We ran r2SCAN+D3(BJ) on rhombohedral MoSnS4 (space group No. 160) and found that its average volume per atom is 20.1 Å^3/atom.
When hexagonal AcKTe2 (space group No. 194) is calculated with PBEsol+SOC (remark: doubtful: it includes the strain energy of another functional's geometry), the heat of formation is -1.41 eV atom⁻¹.
When tetragonal Sn4CuCo (space group No. 123) is calculated with HSE03, the D(E) averaged from about 0.2 eV below to about 0.2 eV above EF is 0.361 states/eV per atom.
When orthorhombic PdTl2Cl3Br (space group No. 38) (under uniaxial strain of -0.8% in the [001] direction) is calculated with r2SCAN meta-GGA, the strain energy per atom is 0.104 meV atom⁻¹ and the uniaxial normal stress (compression negative) is -0.130 GPa.
We ran SevenNet-l3i5 (machine-learned potential) on triclinic RuAs4 (space group No. 2) and found that its θD from the mean sound velocity is 272.6 K.
When monoclinic CdZnMg3 (space group No. 8) is calculated with SCAN (remark: doubtful: it includes the strain energy of another functional's geometry), the mixing energy relative to Mg3Zn2 and Mg3Cd2 in the Immm structure is 9.270 meV atom⁻¹.
When tetragonal Al4Cu4W3Cr (space group No. 107) is calculated with BEEF-vdW, the heat of formation is -0.08 eV atom⁻¹.
When tetragonal NiRh2ScB (space group No. 123) (+3% (110) biaxial strain) is calculated with HSE06 hybrid DFT, the theoretical band gap is 0.00 eV.
When cubic IrRuMnNb (space group No. 216) (+1% (111) biaxial strain) is calculated with HSE12s, the theoretical band gap is 0.00 eV.
When MgCdGe2P3As (space group P1) (+3% uniaxial strain along [010]) is calculated with DFT (PBEsol) (remark: without LO-TO splitting), the highest Γ-point phonon frequency is 369 cm-1.
We ran EAM (force field) on hexagonal CuTa (space group No. 187) and found that its lowest optical-branch frequency at the BZ center (negative for an imaginary mode) is 74.52 cm-1.
When Ca3PbS4 (space group P4/mmm) (at 4 GPa) is calculated with r2SCAN meta-GGA, the lowest optical-branch frequency at the BZ center (negative for an imaginary mode) is 53.67 cm-1, the orientationally averaged electronic relative permittivity εr,∞ is 6.994 and the long-wavelength refractive index n∞ averaged over polarisation directions is 2.645.
When tetragonal In2CdSiAs4 (space group No. 121) is calculated with HSE06 hybrid DFT, the theoretical band gap is 0.89 eV.
We ran PET-MAD-S 1.6 (machine-learned potential) on cubic TlAuScLi (space group No. 216) (remark: without LO-TO splitting) and found that its highest Γ-point phonon frequency is 306 cm-1.
When monoclinic Sn5CaTe6 (space group No. 12) is calculated with DFT (PBEsol), the B0 is 46 GPa.
We ran PET-OMat-S (machine-learned potential) on w-BN (space group P63mc) (remark: without LO-TO splitting) and found that its highest Γ-point phonon frequency is 1113 cm-1. In the lab, BN (hexagonal, AA' stacking, P63/mmc) shows a highest zone-centre phonon of 1366 cm⁻¹ (Raman spectroscopy).
When trigonal Al2In2N3P (space group No. 156) is calculated with HSE06 hybrid DFT, the average volume per atom is 14.8 Å^3/atom.
When orthorhombic PbSr3Se4 (space group No. 47) is calculated with GAM, the orientationally averaged electronic relative permittivity εr,∞ is 6.620 and the long-wavelength refractive index n∞ averaged over polarisation directions is 2.573.
When tetragonal AlMoTi2 (space group No. 123) is calculated with rev-vdW-DF2, the average volume per atom is 15.9 Å^3/atom.
When cubic Ir3Cr (space group No. 221) (+1.5% (110) biaxial strain) is calculated with PET-OMat-S (machine-learned potential), the average volume per atom is 14.2 Å^3/atom.
When anatase HfO2 (space group I41/amd) (at 3 GPa) is calculated with PET-OMAD-S (machine-learned potential), the lowest optical-branch frequency at the BZ center (negative for an imaginary mode) is 109.9 cm-1.
When wurtzite-stannite Cu2MgSiS4 (+0.5% (001) biaxial strain) is calculated with DFT (PBEsol), the total (electronic + ionic) dielectric constant is 9.0.
When rhombohedral Al2In2P3As (space group No. 160) (-1.5% (0001) biaxial strain) is calculated with optB86b-vdW, the strain energy per atom is 5.043 meV atom⁻¹ and the average in-plane stress (σxx + σyy)/2 (tensile > 0) is -2.289 GPa.
When CaFeCoP2 (space group I-4m2) is calculated with MACE-MPA-0 (machine-learned potential), the average volume per atom is 14.2 Å^3/atom.
We ran optB88-vdW on rhombohedral Ga6Ru2Ca3Li (space group No. 160) and found that its theoretical band gap is 0.00 eV.
When Ni3Sn-type lanthanum trialuminide (space group No. 194) is calculated with r2SCAN meta-GGA, the heat of formation is -0.49 eV atom⁻¹. Measurements on it find a formation enthalpy of -176 kJ/mol, or -0.456 eV/atom (powder, direct calorimetry).
We ran r2SCAN+D3(BJ) on MgAg2SnS4 (space group I-42m) and found that its effective mass of electrons is 0.20 m_e.
When W2Nb (space group Cmcm) (+2.4% biaxial strain in the (100) plane) is calculated with r2SCAN meta-GGA, the D(E) averaged from about 0.2 eV below to about 0.2 eV above EF is 0.453 states/eV per atom, the strain energy per atom is 28.75 meV atom⁻¹ and the average in-plane stress (σxx + σyy)/2 (tensile > 0) is 11.07 GPa.
We ran r2SCAN+D3(BJ) on trigonal MoNbS3Se (space group No. 156) (under uniaxial strain of -0.75% in the [11-20] direction) and found that its lowest optical-branch frequency at the BZ center (negative for an imaginary mode) is 26.45 cm-1.
We ran SCAN0 on tetragonal AuNaRb2O (space group No. 123) and found that its theoretical band gap is 2.53 eV.
We ran SOGGA on chalcopyrite copper indium disulfide (+1% (001) biaxial strain) and found that its strain energy per atom is 0.816 meV atom⁻¹ and its average in-plane stress (σxx + σyy)/2 (tensile > 0) is 0.698 GPa.
When In2Ga5AlN8 (space group P3m1) is calculated with HSE06 hybrid DFT, the theoretical band gap is 1.41 eV.